Calculated properties

At the HSE06 hybrid DFT level, zirconium silicate [C2, monoclinic] shows a calculated energy gap of 6.40 eV. Experiment gives ZrSiO4 (amorphous) a band gap of 6.0 eV.
At the SCAN level, InVP2Br2 [P-6m2, hexagonal] (lattice fixed to that of InVP2I2) shows a calculated energy gap of 0.00 eV.
At the HSE06 hybrid DFT level, tetragonal BTO [P4mm, tetragonal] (under biaxial strain of -0.5% in the (001) plane) shows a calculated energy gap of 3.18 eV. Experimentally, unstrained BaTiO3 (tetragonal, P4mm) has a band gap of 3.2 eV (approximate).
According to DFT (PBEsol), Ag3Sb [P-6m2, hexagonal] (under biaxial strain of +2% in the (0001) plane) has a calculated energy gap of 0.00 eV. As measured, unstrained Ag3Sb (phase not stated) has a band gap of 0 eV (metallic, no gap).
According to HSEsol, Sn6SSe5 [C2/m, monoclinic] (remark: doubtful: the step to a band edge, which was taken from another method's bands, may not hold here) has a calculated energy gap of 0.00 eV.
According to PBE0@PBE, Ge2SiN4 [Cc, monoclinic] (under biaxial strain of -1.5% in the (001) plane) has a calculated energy gap of 5.06 eV.
According to r2SCAN meta-GGA, CoAgSi2 [Pmn21, orthorhombic] (lattice fixed to that of CoAgGe2) has a calculated energy gap of 0.00 eV.
According to GLLB-SC, CdZnSeTe [R3m, rhombohedral] has a calculated energy gap of 1.31 eV.
At the mBJ level, ScInN2 [P4/mmm] (-1.5% uniaxial strain along [100], other dimensions held) shows a calculated energy gap of 1.52 eV.
According to DFT-LDA, nickel phosphorus trisulfide [C2/m, monoclinic] has a calculated energy gap of 0.24 eV. As measured, it has a band gap of 1.6 eV.
At the HSE06@PBE level, SrMgS2 [R-3m, rhombohedral] shows a calculated energy gap of 3.71 eV.
According to LDA+U, CdZnSeS [Pmm2, orthorhombic] (under biaxial strain of -1% in the (001) plane) has a calculated energy gap of 0.93 eV. Experimentally, Cd0.5Zn0.5S0.5Se0.5 (wurtzite, P63mc) has a band gap of 2.45 eV (film, 300 K, optical transmission).